As measured, SiO2 (amorphous) at ambient pressure has a band gap of 8.9 eV (approximate). We ran SCAN+rVV10 on SiO₂ (P2₁) (pressure: 8 GPa) and found that its calculated band gap is 6.59 eV.

When GaAlAsSb (Pmm2) (-0.5% isotropic strain within the (001) plane) is calculated with PET-OMAD-S (machine-learned potential), the volume is 25.6 Å³/atom.

When SnGeC6 (P3m1) is calculated with HSE06, the energy of formation is 1.34 eV/atom.

We ran PET-MAD-S 1.6 (machine-learned potential) on AlTlSb₂ (I4̄2d) and found that its bulk modulus is 45 GPa.

We ran SevenNet-l3i5 (machine-learned potential) on CaTaNO₂ (P4mm) and found that its volume is 13.5 Å³/atom.

Measurements on BaSe (Fm-3m) find a highest zone-centre phonon of 100 cm⁻¹ (infrared reflection TO mode). We ran PBEsol on BaSe (R3m) (remark: without LO-TO splitting) and found that its top optical phonon is 144 cm-1.

When Na₂SiTeO₆ (R3) is calculated with HSE06, the calculated band gap is 5.26 eV.

When Cu₂AgZn (P4mm) is calculated with HISS, the density of states within about 0.2 eV of the Fermi level is 0.225 states/eV per atom and the mean Fermi velocity is 13.49 10⁵ m/s.

We ran HSE06 on SbInSe₂ (Cm) and found that its calculated band gap is 0.70 eV.

When zinc-blende CoN (pressure: 9 GPa) is calculated with HSE06 (remark: without LO-TO splitting), the top optical phonon is 704 cm-1.

When Ta₅NbCN₂ (P3m1) is calculated with WC (remark: doubtful: it includes the strain energy of another functional's geometry), the energy of formation is -0.86 eV/atom.

When Ba2V3O9 (P21) (+1% biaxial strain in the (001) plane, other dimensions held) is calculated with HSE12, the largest spin moment on one atom is 0.789 μB, the energy relative to the unstrained cell is 1.209 meV/atom and the mean in-plane stress, positive in tension is 1.286 GPa.